Computed values

Crystal & Symmetry & System & Theory & Remark & Result & experimental value \\
\hline
LiCaSeF & P4/nmm & - & GGA-PBEsol & - & static dielectric constant 12.1 & - \\
Mg4ZrTaFe2Rh8 & I4/mmm & - & MS-B86bl & doubtful: the average over energy may be far from the value at the Fermi level itself, and can even change the other way & N(E) within ~0.4 eV of E$_F$ 0.343 states/eV per atom; spin polarization near the Fermi level -29.44 % & - \\
LiSrSb & P6$_3$/mmc & - & r2SCAN0 & - & calculated smallest direct gap 2.724 eV & - \\
TaSiSe$_2$ & P6$_3$/mmc & - & r²SCAN & - & average volume per atom 21.3 Å3/atom & - \\
WTi2Al3 & Amm2 & -1.2% uniaxial strain along [001] & r²SCAN & - & average volume per atom 15.6 Å3/atom & - \\
RbMgCuTe2 & I-4m2 & +1% uniaxial strain along [110] & r²SCAN & doubtful & direction-averaged hole mass m$_h$ (harmonic mean) 0.614 m_0 & - \\
IrLa$_2$O$_5$ & I4/m & pressure: 10 GPa & r²SCAN & - & a-axis length 8.977 angstrom; c 5.509 angstrom; density 8.229 g cm⁻³; mean nearest-neighbor separation 2.076 angstrom; smallest first-neighbour distance of iridium 1.916 angstrom; longest Ir–neighbour distance in the first coordination sphere 1.916 angstrom & - \\
W2CoPtSi2 & R-3m & - & r²SCAN & - & E$_{form}$ 0.33 eV/atom & - \\
Ga2Sc3N5 & C2/m & +3% biaxial strain in the (010) plane, other dimensions held & r²SCAN & - & mean nearest-neighbor separation 2.178 angstrom; smallest first-neighbour distance of scandium 2.221 angstrom; longest Sc–neighbour distance in the first coordination sphere 2.335 angstrom & - \\
K$_2$N$_2$F & C2/m & - & MS1 & - & average volume per atom 19.1 Å3/atom & - \\
TiCu$_2$MgO$_4$ & I-4 & - & HSEsol & - & calculated bandgap energy 1.88 eV & - \\
GaAuOS & P2$_1$/c & - & HSE06 & - & calculated bandgap energy 2.80 eV & - \\
ZrSeS & P-4m2 & +0.5% uniaxial strain along [100] & GFN1-xTB (tight binding) & - & calculated smallest direct gap 0.487 eV & - \\
Ag$_3$AuCa & I4mm & - & r²SCAN & - & average volume per atom 21.5 Å3/atom & - \\
AgCaAsS$_4$ & I-4 & I-4 site ordering, fraction of unlike pairs = 78% & PET-MAD-S 1.6 (machine-learned potential) & doubtful: the cells may differ in a second way, such as a distortion that only some of them made, so their differences needn't come from the stated change & relative energy taking the I-4 atomic ordering with 100% unlike-species pairs as zero -19.89 meV atom⁻¹ & - \\
SnB$_2$VO$_6$ & R-3 & - & GGA-PBEsol & - & average volume per atom 10.7 Å3/atom & - \\
CuCo$_3$Zr$_8$ & C222 & (010) in-plane biaxial strain of -1% & MACE-MPA-0 (machine-learned potential) & - & strain energy 1.411 meV atom⁻¹; mean in-plane normal stress in the tension-positive convention -1.201 GPa & - \\
ordered LiSn$_{1.5}$Ge$_{0.5}$Te$_3$ & C2/m & - & r²SCAN & - & average volume per atom 28.1 Å3/atom & - \\
CaZrSi2O7 & C2 & - & GGA-PBEsol & - & direction-averaged hole mass m$_h$ (harmonic mean) 2.599 m_0 & - \\
B1 cadmium(II) oxide & - & (001) in-plane biaxial strain of +0.8% & HSE06 & doubtful & calculated bandgap energy 0.81 eV & unstrained CdO (Fm-3m): optical gap = 2.5 eV (direct) \\
Pt$_3$CoCa$_2$ & C2/m & - & LDA & - & magnetization M 0.00 μ_B/atom & - \\
double perovskite Ba$_2$NaO$_6$I & - & - & rSCAN & - & calculated bandgap energy 3.27 eV & - \\
ordered NbSe$_{0.5}$S$_{0.5}$ & Pmm2 & Pmm2 site ordering, fraction of unlike pairs = 25% & r²SCAN & - & N(E) within ~0.4 eV of E$_F$ 0.638 states/eV per atom & - \\
LiSbS$_2$ & Pnma & - & r2SCAN+D3(BJ) & doubtful: two programs disagree under rev-vdW-DF2 & average volume per atom 21.6 Å3/atom & - \\
ordered GeS$_{0.2}$Se$_{0.4}$Te$_{0.4}$ & R-3m & pressure: 4 GPa & SOGGA11 & - & calculated bandgap energy 0.00 eV & - \\
BaLuAgS3 & Cmcm & -0.5% biaxial strain in the (001) plane & HSE06 & - & calculated smallest direct gap 2.793 eV & - \\
Na2ZnSiSe4 & I-42m & on the lattice of Na2CdSiSe4 & DD-r2SCANH & - & onset of the high-absorption region (α ≥ 10/μm) 3.898 eV; spectral reflectance at 589 nm 14.17 %; 589 nm refractive index 2.208; extinction coefficient κ (λ = 589 nm) 0.000; 193 nm refractive index 2.445; extinction coefficient κ (λ = 193 nm) 1.149 & - \\
CuNi$_5$ & P-6m2 & - & GGA-PBEsol & - & a-axis length 2.453 angstrom; c 12.14 angstrom; density 9.369 g cm⁻³; mean nearest-neighbor separation 2.451 angstrom & - \\
L21 GaNi$_2$Fe & - & ↑↑↓↓ & optB86b-vdW & - & magnetization M 0.00 μ_B/atom & GaNi2Fe (orthorhombic martensite): saturation moment per atom = 0.792 μB (5 K) \\
1T-tantalum(IV) sulfide & - & - & r2SCAN+D3(BJ) & - & average volume per atom 19.3 Å3/atom & TaS2 (Fmm2): volume = 35.06 Å³/atom (diffraction) \\
SnCuAu$_2$ & Fm-3m & - & SevenNet-0 (machine-learned potential) & - & average volume per atom 18.3 Å3/atom & - \\
boron nitride & P-6m2 & uniaxially strained by +3% along [1-100], zero transverse strain & LDA & doubtful & direction-averaged hole mass m$_h$ (harmonic mean) 1.281 m_0 & - \\